DFT results

- PtPd2 [No. 139]: PBE lattice constant a 2.796 Å, lattice constant c 11.79 Å, density 14.69 g/cm³, mean distance to the nearest neighbour 2.788 Å, shortest distance between two atoms 2.788 Å
- zirconium oxide (ZrO2) [No. 62]: SevenNet-l3i5 (machine-learned potential) volume 21.9 Å³ per atom [observed: ZrO2 (P21/c): volume = 11.72 Å³/atom (diffraction)]
- lanthanum lutetium oxide (LaLuO3) [No. 156], (11-20) surface plane, 7.5 Å film: PBE+D3(BJ) electron affinity 1.36 eV
- niobia (Nb2O5) [No. 63]: PBEsol volume 14.0 Å³ per atom [observed: Nb2O5 (C2/c): volume = 11.91 Å³/atom (diffraction)]